monoclinic Al6NP2As3 (space group Cm) | DFT (r2SCAN) | volume: 20 Å^3/atom
tetragonal Ti3SiO8 (space group P-4m2), point defect As(O) (next to 2 Ti), 1 out of 16 | DFT (PBE) | total spin moment per cell: 1 Bohr magnetons | max. atomic spin moment ms: 0.293 Bohr magnetons
cubic ordered Al0.875Ga0.125 (space group Fm-3m) | DFT (PBE) | volume: 17 Å^3/atom
(11-20) rhombohedral B2NP surface (space group R3m), 5.8 Å thick layer | DFT (PBEsol) | surface energy: 0.2 J/m2
monoclinic ordered PbSe0.125Te0.875 (space group C2/m) | DFT (PBE) | unit cell dimension a: 30.22 Å | lattice constant b: 4.609 Å | unit-cell edge length c: 7.983 Å | conventional unit cell angle β: 95.03 deg
orthorhombic ordered GeS0.25Se0.25Te0.5 (space group Pmm2) | DFT (PBE) | volume: 25 Å^3/atom
(001) monoclinic ordered Hf0.5Ti0.5O2 surface (space group P2_1/c), 7.8 Å thick layer | DFT (PBE) | CBM depth below vacuum: 3.9 eV
NbSn2S4Se2 (space group P3m1) | DFT (r2SCAN) | density of electronic states g(E) within roughly 0.4 eV on either side of the Fermi level: 0.232 states/eV per atom
(100) orthorhombic TiNiGe2 surface (space group Pmn2_1), 9.8 Å thick layer | DFT (LDA) | work function Φ: 4.4 eV
(100) tetragonal Lu2Pd2In surface (space group P4/mbm), 3.8 Å thick layer | optB86b-vdW | work function Φ: 3.5 eV
(11-20) hexagonal MoRu surface (space group P-6m2), 8.3 Å thick layer | DFT (LDA) | density of electronic states g(E) within roughly 0.2 eV on either side of the Fermi level: 1.028 states/eV per atom
monoclinic FeNiS4 (space group P2/m) | MACE-MPA-0 (machine-learned potential) (remark: without LO-TO splitting) | highest phonon wavenumber at q = 0 (without LO–TO splitting): 361 cm⁻¹
MgCd2Zn3O6 (space group P3m1), neutral O vacancy (site 2 of 6), 36-atom cell, from the pure elements | DFT (PBE) | E_form: 3.3 eV
(001) tetragonal ScZr2C3 surface (space group I4/mmm), 20.8 Å thick layer | rev-vdW-DF2 | work function Φ: 4.6 eV
Al2PAs (space group R3m), Zn substituting for Al (next to 3 As and 1 P), 1 in 16 | PET-OMat-S (machine-learned potential) | substitutional energy: 1.1 eV
RuNiAl2 (space group P4/mmm), neutral Al vacancy, 32-atom cell, from the pure elements | MACE-MPA-0 (machine-learned potential) | E_form: 3.3 eV
(11-20) rhombohedral Ga2NAs surface (space group R3m), 7.3 Å thick layer | DFT (LDA) | ionization potential: 5.2 eV
alpha-GeSe (space group Pnma), sheet, 4 layers | rev-vdW-DF2 | CBM depth below vacuum: 3.9 eV; vs expt.: GeSe (Pnma): electron affinity 4.27 eV (ionisation energy less the band gap)
(100) orthorhombic IrPdSi2 surface (space group Pmn2_1), 3.5 Å thick layer | DFT (PBEsol) | surface energy: 1.7 J/m2
Ta2AsP (space group Imm2) | DFT (PBE) | unit cell dimension a: 3.381 Å | lattice constant b: 3.421 Å | unit-cell edge length c: 11.60 Å | calculated density: 11.58 g/cm^3 | average nearest-neighbor distance ⟨dNN⟩: 2.561 Å | shortest interatomic contact: 2.532 Å
rhombohedral RuNiAl4 (space group R-3m), point defect Cu(Ru), 1 out of 4 | DFT (PBEsol) | unit cell dimension a: 4.037 Å | unit-cell edge length c: 19.94 Å | average of the 8 shortest interatomic distances from the doping site: 2.517 Å | atomic volume change ΔΩ/Ω0: -0.474 %
(001) orthorhombic NbPSe surface (space group Immm), 18.6 Å thick layer | DFT (PBEsol) | surface energy: 1.2 J/m2
anatase-type tin dioxide (space group I4_1/amd) | DFT (PBEsol) | volume: 14 Å^3/atom; vs expt.: SnO2 (P42/mnm): volume 11.92 Å³/atom (diffraction)
orthorhombic TiNbMo2 (space group Imm2) | PET-OMAD-S (machine-learned potential) | isotropic shear modulus μ (Hill approximation): 57.59 GPa | Hill Young's modulus EH: 156.4 GPa | Poisson's ratio (Voigt–Reuss–Hill average): 0.358 | longitudinal sound velocity vl (polycrystalline): 5.467 km/s | polycrystalline shear wave velocity: 2.574 km/s | Debye temperature derived from elastic moduli: 343.1 K